Calculations on NiGeO₃ (R32, #155) (R32 order with 75% unlike pairs) with HSE06 yield a volume of 9.5 Å³/atom.
With PBEsol, we obtain for HgPb₃Te₄ (P1, #1) (P1 order with 46% unlike pairs) a volume of 32.7 Å³/atom.
Calculations on C₈H₆O₄S₂W (P1̄, #2) (at 1 GPa) with HSE06+D3 yield a calculated minimum direct band gap of 2.493 eV and a hole conductivity effective mass (directional harmonic mean) of 3.236 m_e.
Calculations on ordered PdTe₀.₅Se₀.₅S (P1, #1) (P1 order with 67% unlike pairs) with PBEsol yield a ΔE vs. P21 order of -10.06 meV atom⁻¹.
With HSE06, we obtain for Fe₆NiCo (Cmmm, #65) a volume of 12.0 Å³/atom.
Calculations on Zn₂AuAgY₄ (Pmm2, #25) with HSEsol yield a calculated bandgap energy of 0.00 eV.
With TPSS, we obtain for InNiMg₅ (P4/mmm, #123) (+1.5% biaxial strain in the (001) plane) a density of states within about 0.2 eV of the Fermi energy of 0.401 states/eV per atom and an average in-plane normal stress (+ tensile, − compressive) of 0.876 GPa.
Calculations on Ga₁₂AuPtSr₂ (I4/mmm, #139) (+1% biaxial strain in the (100) plane) with HISS yield a density of states within about 0.4 eV of the Fermi energy of 0.221 states/eV per atom, an E(ε) − E(0) of 1.562 meV atom⁻¹ and an average in-plane normal stress (+ tensile, − compressive) of 1.222 GPa.
With PBEsol+D3(BJ), we obtain for CdNaI₃ (R3̄, #148) (remark: doubtful) a hole conductivity effective mass (directional harmonic mean) of 1.057 m_e.
Calculations on Ta₃ZrC₄ (C2/m, #12) (-1.6% uniaxial strain along [100]) with PBEsol yield a density of states within about 0.2 eV of the Fermi energy of 0.295 states/eV per atom, an E(ε) − E(0) of 4.151 meV atom⁻¹ and a uniaxial stress (+ tensile, − compressive) of -7.331 GPa.
With r²SCAN, we obtain for Ni₃Ta (Pm3̄m, #221) a density of states within about 0.2 eV of the Fermi energy of 1.910 states/eV per atom, an average electron speed at the Fermi level of 1.398 10⁵ m/s, a c11 of 265.4 GPa, a c12 of 219.3 GPa and a c44 of -0.12 GPa.
Calculations on TaNbC2 (P-3m1) (at 12 GPa) with r²SCAN yield a cell length a of 3.640 Å, a cell length c of 8.758 Å, a mass per unit volume of 9.841 g/cc, an average nearest-neighbor distance of 2.102 Å, a minimum first-shell coordination distance d_min of C of 2.102 Å and a longest C–neighbour distance in the first coordination sphere of 2.203 Å.
Calculations on HgLi₂SiSe₄ (Pmn2₁, #31) with r²SCAN yield a conduction-band effective mass of 0.22 m_e.
With HISS, we obtain for Ta2TiVO8 (Cmmm) (remark: doubtful) a calculated bandgap energy of 1.72 eV.
Calculations on InPt₂U₂ (P4/mbm, #127) with MACE-MPA-0 (machine-learned potential) (remark: not the ground state) yield a volume of 22.1 Å³/atom.
Calculations on ordered Ti₂Zn₀.₅Cd₀.₅ (Pmmn, #59) with HSE06 yield a wavenumber of the lowest-lying optical phonon at the Brillouin zone centre (negative if imaginary) of 74.30 1/cm.
Calculations on CrWO₆ (P4/nmm, #129) with vdW-DF-C09 yield a calculated bandgap energy of 0.00 eV.
With HSE06, we obtain for SnHgCuAgTe₄ (I4̄, #82) (+3% uniaxial strain along [100]) a calculated bandgap energy of 0.18 eV.
Calculations on HfSn2GeO8 (Cmmm) with r²SCAN yield a conduction-band effective mass of 0.30 m_e.
With PBEsol, we obtain for Zn₃Hf₅ (P4/mmm, #123) (-3% biaxial strain in the (001) plane, other dimensions held) (remark: doubtful) an E(ε) − E(0) of 29.36 meV atom⁻¹.
Calculations on Al₄CdSb₄S (R3m, #160) with PBEsol yield a volume of 28.4 Å³/atom.
Calculations on Cs4CdZnSi2 (C2/m) with MACE-MPA-0 (machine-learned potential) yield a bulk modulus of 14 GPa.
Calculations on Sn₂CrHf₆ (P6̄2m, #189) (+3.6% biaxial strain in the (10-10) plane) with MS1 yield a density of states within about 0.2 eV of the Fermi energy of 0.759 states/eV per atom, an E(ε) − E(0) of 17.30 meV atom⁻¹ and an average in-plane normal stress (+ tensile, − compressive) of 4.402 GPa.
With Stillinger-Weber (force field), we obtain for zinc telluride (P6₄22, #181) (-2.4% biaxial strain in the (11-20) plane) (remark: doubtful: it relaxed to a cell whose proportions differ from the given one's by over 8%) a volume of 26.9 Å³/atom. Experimentally, unstrained ZnTe (F-43m) has a volume of 28.22 Å³/atom (diffraction).
Calculations on MoSeTe (P1, #1) with r2SCAN+D3(BJ) yield a cell length a of 6.757 Å, a lattice constant b of 7.002 Å, a cell length c of 7.552 Å, a mass per unit volume of 7.097 g/cc, an average nearest-neighbor distance of 2.601 Å and a shortest interatomic distance involving Mo of 2.502 Å.
Calculations on AlZn₂AgLa₄ (C2, #5) with PBEsol yield a volume of 25.8 Å³/atom.
Calculations on Sn₂Au₃Co₃ (Pm, #6) (+2% uniaxial strain along [010]) with r²SCAN yield a density of states within about 0.4 eV of the Fermi energy of 0.557 states/eV per atom and a highest spin moment of any atom of 1.709 μ_B.
Calculations on CuNi₆Rh (P4/mmm, #123) with optPBE-vdW yield a calculated bandgap energy of 0.00 eV.
Calculations on CoAl₇MoTa₂ (Cm, #8) with r²SCAN yield a mean bond length between the Ta site and its 12 nearest neighbours of 2.789 Å.
With LDA, we obtain for ordered MoTe₁.₇₅Se₀.₂₅ (Cm, #8) a calculated bandgap energy of 0.68 eV.
With r2SCAN+D3(BJ), we obtain for AlIn₂TeSe₂ (Cm, #8) a hole conductivity effective mass (directional harmonic mean) of 0.301 m_e.
Calculations on cubic CsPbCl3 (Pm-3m) (-0.5% biaxial strain in the (001) plane) with CHGNet 0.3.0 (machine-learned potential) yield a volume of 37.6 Å³/atom. In the lab, unstrained CsPbCl3 (Pm-3m) shows a volume of 35.22 Å³/atom (diffraction).